DFT results

CaYIn6 in P4/mmm, Hf substituting for Y, 1 in 4; GGA-PBEsol; electronic DOS in a window of about ±0.4 eV centered on the Fermi energy 0.454 states/eV per atom
rhombohedral AgCu3Al3 in R3m; GGA-PBEsol; electronic DOS in a window of about ±0.4 eV centered on the Fermi energy 0.295 states/eV per atom
Cs2LiMnH6 in P-3m1; PBEsol+U; calculated max. energy gap near EF 2.874 eV; calculated energy of the lowest unoccupied state relative to the highest occupied state 0.000 eV
defect chalcopyrite manganese thiogallate; DFT-LDA; largest local spin magnetic moment μ_spin 4.065 Bohr magnetons
trigonal Nb3Si5C8 in P3m1; MS0 (remark: doubtful: it includes the strain energy of another functional's geometry); ΔHf 0.11 eV per atom
tetragonal Lu2NiGa in P4/mmm; vdW-DF; electronic DOS in a window of about ±0.4 eV centered on the Fermi energy 0.546 states/eV per atom
orthorhombic cadmium stannate in Pbam, bromine replacing oxygen (Br_O) (5-fold site), 12.5% Br; GGA-PBEsol; calculated energy of the lowest unoccupied state relative to the highest occupied state 0.000 eV
Mg5CdS6, slab model of the (010) surface, about 11 Å thick ({110} on the underlying cubic axes), with Te for the outermost S; GGA-PBEsol; calculated electronic band gap 0.00 eV
PtPd2Ge4 in R-3m, (11-20) surface, 7.9 Å film; HSE; work function φ 4.66 eV
wolframite-type magnesium tungstate in P2/c, sodium replacing magnesium (Na_Mg), 1 in 4; M08-SO (remark: doubtful); calculated max. energy gap near EF 3.963 eV; vs measured: undoped MgWO4 (P2/c): band gap 4.95 eV (77 K, excitation threshold of thermally stimulated luminescence)
rock-salt gallium telluride, antimony replacing gallium (Sb_Ga), 1 in 16; HSEsol; electronic DOS in a window of about ±0.4 eV centered on the Fermi energy 0.341 states/eV per atom
monoclinic V2WMoSi8 in P2/m, bismuth replacing silicon (Bi_Si) (next to 1 Mo, 5 Si, 2 V and 2 W), 1 in 16; PET-MAD-S 1.6 (machine-learned potential); substitutional energy 3.98 eV
CuFeSb, slab model of the (11-20) surface, about 8 Å thick, with Au for the outermost Cu; GGA-PBEsol; electronic DOS in a window of about ±0.2 eV centered on the Fermi energy 0.649 states/eV per atom; near-EF spin polarization -17.23 %; largest local spin magnetic moment μ_spin 2.644 Bohr magnetons
trigonal Cd2HgSSe2 in P3m1; GGA-PBEsol; arithmetic mean of the Voigt and Reuss shear moduli 15.31 GPa; E_VRH 41.99 GPa; C11 79.78 GPa; C12 43.89 GPa; C13 39.12 GPa; C33 85.58 GPa
monoclinic Cs6Li9S2Br13 in Cm, close pair; MS0 (remark: doubtful: it includes the strain energy of another functional's geometry); energy change ΔE on forming the pair from isolated defects -1.766 eV
monoclinic Ca4Ag4Bi3Sb in Pm; PBEsol0; alloy formation enthalpy from the Pnma parent compounds CaAgSb and CaAgBi 0.676 meV atom⁻¹
monoclinic Pt4Pd3Ni in C2/m; r²SCAN; electronic DOS in a window of about ±0.4 eV centered on the Fermi energy 1.206 states/eV per atom; near-EF spin polarization -21.02 %; largest local spin magnetic moment μ_spin 1.172 Bohr magnetons
Pt2AgGa2 in P4/mbm, (100) surface, 7.4 Å film; r2SCAN+SOC; electronic DOS in a window of about ±0.2 eV centered on the Fermi energy 0.324 states/eV per atom
tetragonal Cs2NiCl5 in I4mm, neutral vacant chlorine site (Va_Cl) (site 2 of 2), 32-atom cell, from the pure elements; HSE (remark: doubtful: it includes the strain energy of another functional's geometry); defect formation energy -0.08 eV
cubic lanthanum stannate in Fd-3m, lutetium replacing lanthanum (Lu_La), 1 in 8; HSE; lattice parameter a 10.65 Å; mean distance between the dopant and its 8 nearest neighbours 2.453 Å; relative change in mean atomic volume -1.368 %
tetragonal NpOSe in P4/nmm, (100) facet, 5.7 Å film; GGA-PBEsol; surface formation energy 1.17 J/m2
monoclinic tellurium trioxide in C2/m, nanosheet, 1 layer; r2SCAN+rVV10; calculated electronic band gap 3.46 eV; vs measured: bulk TeO3 (R-3c): band gap 3.1 eV (reanalysis of a published diffuse reflectance spectrum)
orthorhombic bismuth phosphate in Cmcm, (100) facet, 7.0 Å film; HSEsol (remark: doubtful: it includes the strain energy of another functional's geometry); surface formation energy 0.36 J/m2
orthorhombic NbW3S2Se6 in Imm2, neutral vacant tungsten site (Va_W) (next to 6 Se), 24-atom cell; optB86b-vdW; electronic DOS in a window of about ±0.4 eV centered on the Fermi energy 0.468 states/eV per atom
Cs2ZnS2 in Ibam, Ba substituting for Cs, 1 in 12; r²SCAN; lattice parameter a 7.224 Å; lattice constant b 13.78 Å; unit-cell parameter c 6.388 Å; mean distance between the dopant and its 10 nearest neighbours 3.532 Å; relative change in mean atomic volume -1.688 %
CdZn4S2Se3 in R3m, (11-20) surface, 7.9 Å film; HSE; calculated lowest direct bandgap 2.909 eV
CsRbPdH4 in P-4n2; HSE (remark: doubtful: it includes the strain energy of another functional's geometry); ΔHf -0.35 eV per atom
orthorhombic MgCu2SiS4 in Pmn21; HSE; lattice parameter a 7.558 Å; lattice constant b 6.457 Å; unit-cell parameter c 6.189 Å; calculated density 3.384 g/cm³; average distance from each atom to its closest neighbor 2.215 Å; avg. distance from S to its 4 NNs 2.312 Å; vs measured: a = 7.563, b = 6.448, c = 6.179 Å (single crystal, single-crystal X-ray diffraction, on the paper's own axes), density 3.392 g/cm³ (orthorhombic, from X-ray cell)
CdHg2Te3 in Pmm2, Se substituting for Te (site 2 of 4), 1 in 12; r²SCAN; substitutional energy -0.05 eV
monoclinic Cs2Cd2SnTe4 in C2/m; r2SCAN+SOC (remark: doubtful); conduction-band effective mass 0.34 m_e
PtNi2Al3 in P-3m1, (10-10) surface, 10.8 Å film; HISS; work function φ 4.59 eV
trigonal CsKPH in P3m1; HSE; calculated electronic band gap 1.67 eV